crystal  symmetry  method  result  expt.
aluminum antimonide  No. 216  HSEsol  calculated band gap 1.70 eV  band gap 1.6 eV
LaScZn₂  No. 225  TPSS  mean Fermi velocity 2.716 10⁵ m/s  -